Calculated properties

Ba1 Hf2 O6 Sr1 (space group Fm-3m, #225) was studied in r²SCAN, where its calculated energy band gap equals 4.2 eV.
Within LDA, TiNiSi (space group F-43m) is found to have an enthalpy of formation of -0.8 eV atom⁻¹.
ZnCdTe2 (space group P-4m2) was studied in PBEsol, where its electron effective mass m* equals 0.07 m_0.
Mn2Ni2SSeTe2 (space group P3m1, No. 156) (m/n superlattice, m = 1, n = 1) was studied in PBE (remark: doubtful), where its D$_{calc}$ equals 6.740 g/cm^3, its mean nearest-neighbour distance equals 2.583 angstrom, its cell parameter a equals 3.812 angstrom, its cell parameter along the c axis equals 11.62 angstrom, its mean interatomic distance between selenium and its 6 nearest neighbouring atoms equals 2.596 angstrom and its mean interatomic distance between sulfur and its 6 nearest neighbouring atoms equals 2.553 angstrom.
An isolated sheet of WSeTe was studied in PBE+D3(BJ) (remark: doubtful), where its E$_{vac}$ − E$_{VBM}$ equals 5.3 eV.
Within rSCAN, AsMoP2SbW (space group Cm, No. 8) (m/n superlattice, m = 1, n = 1) is found to have an enthalpy of formation of -0.1 eV atom⁻¹.
Within PET-OMat-S (machine-learned potential), NbCr$_2$RuC$_2$ (space group No. 99) is found to have a V/N of 11 Å³ per atom.
AgIr (space group No. 123) (m/n superlattice, m = 1, n = 1) was studied in PBE (remark: doubtful), where its density of electronic states g(E) within roughly 0.4 eV on either side of the Fermi level equals 1.369 states/eV per atom.
Mg$_2$Zn$_2$SSe$_2$Te (space group No. 113) (m/n superlattice, m = 2, n = 2) was studied in MACE-MPA-0 (machine-learned potential), where its enthalpy of formation equals -0.9 eV atom⁻¹.
RbNaLi$_2$Se$_4$ (space group No. 187) (m/n superlattice, m = 1, n = 1) was studied in HSE06@PBE, where its calculated energy band gap equals 1.5 eV.
Mn$_6$Zn$_2$CN (space group No. 123) was studied in PBE, where its cell parameter a equals 3.810 angstrom, its cell parameter along the c axis equals 7.623 angstrom, its D$_{calc}$ equals 7.300 g/cm^3, its mean nearest-neighbour distance equals 2.055 angstrom and its mean interatomic distance between zinc and its 12 nearest neighbouring atoms equals 2.694 angstrom.
Mg3Zn3S2Se4 (space group Pmn21) (2 + 2 superlattice) was studied in PBEsol, where its enthalpy of formation equals -1.0 eV atom⁻¹.
An isolated sheet of InTe (two monolayers stacked with a 180° twist, tellurium above tellurium) was studied in PBEsol+D3, where its calculated energy band gap equals 1.3 eV.
Within BLYP+D3, hexagonal ZnSe is found to have a direction-averaged hole mass m$_h$ (harmonic mean) of 0.272 m_0. Experiment gives ZnSe (phase not stated) a hole mass of 0.6 m_e (300 K, zincblende and wurtzite not distinguished).
Within r2SCAN+D3(BJ), SrCaN (space group No. 13) (m/n superlattice, m = 2, n = 2) is found to have a density of electronic states g(E) within roughly 0.4 eV on either side of the Fermi level of 0.278 states/eV per atom.
Within PBE+D3(BJ), an isolated sheet of ScGaS$_3$ (bilayer, 0° twist, S atop Ga) is found to have a bilayer binding energy of 0.342 J/m2.
K$_2$TaNbO$_6$ (space group No. 25) (m/n superlattice, m = 2, n = 2) was studied in PET-MAD-S 1.6 (machine-learned potential), where its V/N equals 13 Å³ per atom.
Within PET-OMAD-S+D3(BJ) (machine-learned potential), a sheet of CdCl2 (two layers, turned 180°, Cl over a deeper Cl) is found to have a bilayer binding energy of 0.261 J/m2.
cubic SrTiO$_3$ (space group No. 221) was studied in rigid-ion Morse (force field), where its V/N equals 12 Å³ per atom. Experimentally, it has a volume of 11.91 Å³/atom (diffraction).
A sheet of WSTe (two layers, turned 180°, S over W) was studied in r²SCAN (remark: doubtful), where its E$_{vac}$ − E$_{VBM}$ equals 3.1 eV.
Within PBE, AgYTe$_2$ (space group No. 122) is found to have a direction-averaged hole mass m$_h$ (harmonic mean) of 1.226 m_0.
rhombohedral perovskite AlLaO$_3$ was studied in MACE-MPA-0 (machine-learned potential), where its enthalpy of formation equals -3.5 eV atom⁻¹. Experimentally, it has a formation enthalpy of -1801.6 kJ/mol (perovskite, 298 K).
ZrTiSi$_2$N$_4$O$_2$ (space group No. 1) (m/n superlattice, m = 2, n = 2) was studied in SevenNet-l3i5 (machine-learned potential), where its enthalpy of formation equals -1.8 eV atom⁻¹.
ScLuO$_3$ (space group No. 156) was studied in PBE, where its V/N equals 12 Å³ per atom.
Ga3As2Sb (space group I-4m2) was studied in WC, where its calculated energy band gap equals 0.0 eV.
Within AM05, fcc Ir (space group No. 225) is found to have a density of electronic states g(E) within roughly 0.4 eV on either side of the Fermi level of 0.987 states/eV per atom.
Within GW (G0W0@PBE), ScInGa$_2$O$_6$ (space group No. 164) (m/n superlattice, m = 1, n = 1) is found to have a calculated energy band gap of 3.9 eV.
La$_2$MnCoSi$_2$ (space group No. 115) was studied in PBEsol, where its enthalpy of formation equals -0.6 eV atom⁻¹.
An isolated sheet of CoO$_2$ (180°-twisted bilayer, O-on-Co stacking) was studied in PBE+D3(BJ), where its total magnetic moment per atom equals 0.3 μ_B/atom.
An isolated sheet of WS$_2$ (180°-twisted bilayer, S-on-W stacking) was studied in RPBE, where its electron affinity equals 3.8 eV.
HfZrNb2N4 (space group Pmm2) (1 + 1 superlattice) was studied in PBE, where its mean interatomic distance between hafnium and its 6 nearest neighbouring atoms equals 2.270 angstrom.
Within PBEsol, CoPtNi$_2$Cu$_2$ (space group No. 156) (m/n superlattice, m = 1, n = 1) is found to have a D$_{calc}$ of 11.75 g/cm^3, a mean nearest-neighbour distance of 2.471 angstrom, a cell parameter a of 2.573 angstrom, a cell parameter along the c axis of 12.29 angstrom, a mean interatomic distance between cobalt and its 12 nearest neighbouring atoms of 2.516 angstrom and a mean interatomic distance between platinum and its 12 nearest neighbouring atoms of 2.611 angstrom.